{"formula": "Mg₂CuFeO₃Se", "sg": "P4/nmm, no. 129", "xc": "r2SCAN", "net magnetization [μB per atom]": 0.55}
{"formula": "Sr₂Hf₂ZrO₈", "sg": "C2/m, no. 12", "case": "in the Ba₂Hf₂ZrO₈ lattice", "xc": "r2SCAN", "calculated energy gap [eV]": 4.50}
{"formula": "FrCrS₂", "sg": "R-3m, no. 166", "xc": "PBEsol", "CBM effective mass [m_0]": 0.46}
{"formula": "FeSb₂O₆", "sg": "P-31c, no. 163", "xc": "PBEsol", "volume per atom [Å³/atom]": 11.4}
{"formula": "C₁₈H₈N₄O₂", "sg": "C2/m, no. 12", "case": "pressure: 4 GPa", "xc": "LDA", "hole effective mass (harmonic mean over directions) [m_0]": 1.413}
{"formula": "germanium tetrabromide", "sg": "I-42m, no. 121", "case": "pressure: 3 GPa", "xc": "LDA", "volume per atom [Å³/atom]": 26.2, "expt.": "GeBr4 (P21/c) at ambient pressure: volume = 34.68 Å³/atom (93 K, diffraction)"}
{"formula": "XeC₂O₄F₂", "sg": "C2/m, no. 12", "case": "pressure: 3 GPa", "xc": "DD-RSH-CAM", "calculated lowest direct band-gap energy E_dir [eV]": 7.454}
{"formula": "Sn6SSeTe4", "sg": "Cm", "xc": "MACE-MPA-0 (machine-learned potential)", "E_f [eV per atom]": -0.26}
{"formula": "InAl4NSb4", "sg": "I-4", "case": "at 1 GPa", "xc": "BLYP+D3", "remark": "doubtful: the gap is so narrow that the bands may be inverted", "CBM effective mass [m_0]": 0.06}
{"formula": "antiperovskite Ti₃AlN", "case": "+2.4% [001] uniaxial strain", "xc": "r2SCAN", "volume per atom [Å³/atom]": 14.0}
{"formula": "Pb₃ZnSeTe₃", "sg": "P3m1, no. 156", "xc": "r2SCAN", "E_f [eV per atom]": -0.39}
{"formula": "NdRh₆Ge₄", "sg": "P-6m2, no. 187", "case": "pressure: 16 GPa", "xc": "LAK", "remark": "doubtful", "refractive index at a wavelength of 589 nm": 3.482, "imaginary part of the refractive index at 589 nm": 3.033}
{"formula": "NbCo2Ag", "sg": "P4/mmm", "case": "P4/mmm order with 33% unlike pairs", "xc": "AM05", "remark": "doubtful: it includes the strain energy of another functional's geometry", "energy relative to the Fm-3m ordering [meV per atom]": -38.80}
{"formula": "La2FeIr4Sn3", "sg": "P-4m2", "xc": "PET-OMat-S (machine-learned potential)", "remark": "without LO-TO splitting", "highest optical phonon frequency at Γ [cm^-1]": 218}
{"formula": "CoCu2", "sg": "P-3m1", "case": "+1.5% biaxial strain in the (0001) plane", "xc": "PBEsol", "(0001) out-of-plane strain [%]": -0.974}
{"formula": "Ta₃Zr₂CN₄", "sg": "P3m1, no. 156", "xc": "BEEF-vdW", "E_f [eV per atom]": -0.96}